Simulation summary

compound  symmetry  case  method  remark  maximum zone-center phonon frequency (no LO-TO splitting) [cm-1]  experiment
tetragonal WSi2  -  under uniaxial strain of +2% in the [001] direction  PET-OMat-S (machine-learned potential)  without LO-TO splitting  408  WSi2 (I4/mmm): highest zone-centre phonon 450 cm⁻¹ (film, Raman scattering)
C15 NaPt2  -  -  PBE  without LO-TO splitting  232  -
CaMg2As2  P-3m1, No. 164  ε_biax = +1.6% in the (0001) plane, all other strains zero  PBEsol  without LO-TO splitting  267  -
AgBiO2  R-3m, No. 166  -  vdW-DF-cx  without LO-TO splitting  541  -
Zn2SeTe  P3m1  -  PBE+rVV10L  without LO-TO splitting  204  -
MgCdHgSe3  P3m1  -  LDA  without LO-TO splitting  290  -
tetragonal SrHfO3  I4/mcm, No. 140  -  PBE  without LO-TO splitting  803  -
Mg3Cd3Zn2O8  Pmm2, No. 25  -  MACE-MPA-0 (machine-learned potential)  without LO-TO splitting  530  -
BaSnPCl  R3m, No. 160  -  PET-OMat-S (machine-learned potential)  without LO-TO splitting  242  -
K8SeO3  Pm-3m  -  PBE  without LO-TO splitting  227  -
TaP  P-6m2, No. 187  lattice parameters set to MoP values  PBE  without LO-TO splitting  409  unstrained TaP (I41md): highest zone-centre phonon 411 cm⁻¹ (single crystal, Raman at room temperature)
Hf2MoVO8  Cmm2  -  MACE-MPA-0 (machine-learned potential)  without LO-TO splitting  725  -
V3Cr  Fm-3m, No. 225  -  SevenNet-0 (machine-learned potential)  without LO-TO splitting  125  -
gray tin (Sn)  -  -  PBEsol  without LO-TO splitting  183  Sn (alpha-Sn, diamond structure, Fd-3m): highest zone-centre phonon 197 cm⁻¹ (film, Raman spectroscopy)
elpasolite Cs2NaScBr6  Fm-3m  -  PBEsol  without LO-TO splitting  244  -
CrMnS4  Cmmm, No. 65  -  PET-OMat-S (machine-learned potential)  not the ground state; without LO-TO splitting  341  -
IrCoNi2Si4  Pm  -  PET-OMat-S (machine-learned potential)  without LO-TO splitting  435  -
Hg2SeTe  P3m1  on the lattice of Cd2SeTe  PBEsol  without LO-TO splitting  167  -
CsI  Fm-3m, No. 225  -3% (001) biaxial strain  MACE-MPA-0 (machine-learned potential)  without LO-TO splitting  80  unstrained CsI (Pm-3m): highest zone-centre phonon 63.71 cm⁻¹ (measured phonon dispersion)
WMo3N4  P2/m, No. 10  -  PBEsol  without LO-TO splitting  637  -
LuTiTeO6  P312, No. 149  -  MACE-MPA-0 (machine-learned potential)  without LO-TO splitting  630  -
CsBiF4  R-3m, No. 166  -  PBEsol  without LO-TO splitting  424  -
CrTeMoO9  Amm2, No. 38  -  MACE-MPA-0 (machine-learned potential)  without LO-TO splitting  822  -
wurtzite CdSe  -  uniaxial ε_[0001] = +1%, ε⊥ = 0  PBEsol+D3(BJ)  without LO-TO splitting  200  -
CaF2-type NiSi2  -  pressurized to 4.5 GPa  PBE  without LO-TO splitting  331  -
In3GaSe3S  P3m1  -1.2% biaxial strain in the (0001) plane  PBE+D3(BJ)  without LO-TO splitting  282  -
WS2  -  sheet  Stillinger-Weber (force field)  without LO-TO splitting  486  -
ZrPtS4  P2/m, No. 10  -  MACE-MPA-0+D3(BJ) (machine-learned potential)  without LO-TO splitting  328  -
B2 PtAl  -  -  r2SCAN  without LO-TO splitting  225  -
MgCu2N2  P-3m1, No. 164  -  PET-OMAD-S (machine-learned potential)  without LO-TO splitting  451  -
HfSeTe  -  two-dimensional crystal, under an in-plane biaxial strain of +6%  PBEsol  without LO-TO splitting  185  -
Fe2PtNi  Pmmm  -  EAM (force field)  without LO-TO splitting  280  -